Computed values

CoSi2 (cobalt disilicide) (space group R-3m, no. 166), Pt atom occupying a Co lattice site (Pt(Co)), under -1% of biaxial strain in the (111) plane, 1 in 8
functional: GGA-PBEsol
ΔE_sub: 0.4 eV

PbGe2SiO8 (space group C2, no. 5), N atom occupying an O lattice site (N(O)) (site 4 of 4), 12.5% N
functional: PBE+D3
computed maximum bandgap in the neighbourhood of the Fermi energy: 1.548 eV
computed energy separation between the highest filled and lowest empty states: 1.420 eV

CSi3 (space group P-4m2, no. 115), neutral Si monovacancy (V(Si)) (next to 2 C), 32-atom cell
functional: PBE+D3
D(E) averaged from about 0.4 eV below to about 0.4 eV above EF: 0.199 states/eV per atom

In5PAsSb3 (space group R3m), (11-20) surface, 4.5 Å film
functional: GGA-PBEsol
electron affinity (EA): 3.7 eV

TaW3 (space group Cmmm)
functional: GGA-PBEsol
D(E) averaged from about 0.2 eV below to about 0.2 eV above EF: 0.373 states/eV per atom
mean Fermi velocity ⟨vF⟩: 7.493 10⁵ m/s
GH: 132.9 GPa
Young's modulus (Voigt–Reuss–Hill average): 347.2 GPa
Poisson's ratio νH in the Hill approximation: 0.306
isotropic aggregate VP: 5.011 km s⁻¹

CdHgSSe (space group P3m1, no. 156), (11-20) slab, 8.5 Å film
functional: LDA
remark: doubtful: it includes the strain energy of another functional's geometry
surface energy: 0.4 J/m2

Pt2GeSi (space group Pmma), (100) surface, 9.9 Å film
functional: GGA-PBEsol
remark: doubtful: it includes the strain energy of another functional's geometry
surface energy: 1.0 J/m2

I-Cu2WS4 (space group I-42m), sheet, 1 layer
functional: LDA
electron band mass: 1.21 m0

Nb2Se3 (space group P-1, no. 2), neutral Se monovacancy (V(Se)) (5-fold site), 30-atom cell
functional: GGA-PBE
average outward displacement of the defect's nearest neighbors: 0.099 Å
largest displacement of a host atom: 0.191 Å

Ti2S3Se (space group P3m1, no. 156), neutral Ti monovacancy (V(Ti)) (next to 6 S), 24-atom cell
functional: r²SCAN+rVV10
remark: doubtful: the average over energy may be far from the value at the Fermi level itself, and can even change the other way
D(E) averaged from about 0.4 eV below to about 0.4 eV above EF: 0.392 states/eV per atom

Hf4CN3 (space group Pm-3m, no. 221), S atom occupying a C lattice site (S(C)), 1 in 4
functional: r²SCAN
unit-cell parameter a: 4.581 Å
average nearest-neighbor distance at the 6-coordinate dopant site: 2.447 Å
atomic volume change ΔΩ/Ω0: 2.615 %

WMoSe4 (space group Pm, no. 6), freestanding sheet, 2 layers
functional: HSE06@PBE
computed VBM–CBM gap: 1.7 eV
measured: Mo0.5W0.5Se2 (monolayer, P63/mmc): optical gap = 1.63 eV (monolayer, 12 K, photoluminescence)

LaYNb2O8 (space group C2, no. 5), neutral La self-interstitial (La(i)), 24-atom cell
functional: GGA-PBE
remark: doubtful
total spin moment per cell: 0.080 Bohr magnetons
maximum site-projected spin moment: 0.021 Bohr magnetons

AlN (space group F-43m), (110) surface, 6.2 Å film
functional: HSE06@PBE
electron affinity (EA): 3.0 eV
measured: AlN (phase not stated): electron affinity = 1.9 eV (clean surface, approximate)

GaScO3 (space group P3m1, no. 156), freestanding sheet, 1 layer
functional: HSE
computed VBM–CBM gap: 2.6 eV

MnFeNi2 (space group P4/mmm), Cu substituting for Ni, 6.25% Cu
functional: GGA-PBE
unit-cell parameter a: 2.617 Å
c: 6.929 Å
average nearest-neighbor distance at the 12-coordinate dopant site: 2.575 Å
atomic volume change ΔΩ/Ω0: 0.152 %

HfTiN (space group Pmn2_1, no. 31), (100) slab, 4.7 Å film
functional: PW91
WF: 3.0 eV

Ba3SiO5 (tribarium silicate) (space group I4/mcm, no. 140)
functional: rigid-ion Morse (force field)
volume: 17 Å3/atom
measured: volume = 16.62 Å³/atom (diffraction)

Ba2TiSnO6 (space group Amm2, no. 38), neutral Sn monovacancy (V(Sn)), 40-atom cell, from the pure elements
functional: LDA
remark: doubtful: it includes the strain energy of another functional's geometry
E_f: 11.1 eV

GeSiO4 (space group C222_1, no. 20), Ga atom occupying a Ge lattice site (Ga(Ge)), 1 in 4
functional: GGA-PBEsol
total spin moment per cell: 0.999 Bohr magnetons
maximum site-projected spin moment: 0.142 Bohr magnetons

BaPb2Zn3O6 (space group C2, no. 5)
functional: GGA-PBE
enthalpy of formation: -1.4 eV per atom

MgI2, sheet
functional: GGA-PBE
electron affinity (EA): 2.8 eV

villiaumite (sodium fluoride), Li atom occupying a Na lattice site (Li(Na)), 1 in 16
functional: GGA-PBEsol
computed maximum bandgap in the neighbourhood of the Fermi energy: 6.249 eV
computed energy separation between the highest filled and lowest empty states: 6.249 eV
measured: undoped NaF (NaCl structure, Fm-3m): band gap = 11.6 eV

rutile germania, (110) slab, 15.7 Å film
functional: GGA-PBEsol
surface energy: 1.1 J/m2

Sr2TiSnO6 (space group Fm-3m, no. 225)
functional: GGA-PBE
volume: 13 Å3/atom

GaAl2PAs2 (space group I-4m2)
functional: PBE+D3(BJ)
volume: 22 Å3/atom

TaNb3N4 (space group C2, no. 5)
functional: GGA-PBE
GH: 237.0 GPa
Young's modulus (Voigt–Reuss–Hill average): 569.8 GPa
maximum phonon frequency at Γ (simulation cell): 574.1 cm⁻¹
ΔE_mix vs. I41md NbN and I41md TaN: -2.871 meV/atom
Poisson's ratio νH in the Hill approximation: 0.202
isotropic aggregate VP: 8.058 km s⁻¹

KAuCl4 (potassium tetrachloroaurate(III)) (space group I4/mcm, no. 140)
functional: PET-OMAD-S+D3(BJ) (machine-learned potential)
elastic constant C11: 23.27 GPa
elastic constant C12: 14.11 GPa
elastic constant C13: 14.84 GPa
elastic constant C33: 26.43 GPa
elastic constant C44: -0.04 GPa

FeB4 (space group Pnnm), (010) surface, 7.9 Å film
functional: GGA-PBEsol
surface energy: 3.9 J/m2

Al4TeSSe2 (space group P3m1, no. 156)
functional: MACE-MPA-0+D3(BJ) (machine-learned potential)
enthalpy of formation: -0.6 eV per atom

Li9Al4 (space group P-1, no. 2), Zn atom occupying an Al lattice site (Zn(Al)) (site 2 of 2), 1 in 8
functional: GGA-PBEsol
D(E) averaged from about 0.4 eV below to about 0.4 eV above EF: 0.289 states/eV per atom

Y2Si3N4O3 (space group P-42_1m, no. 113)
functional: LAK
remark: doubtful: it includes the strain energy of another functional's geometry
enthalpy of formation: -2.4 eV per atom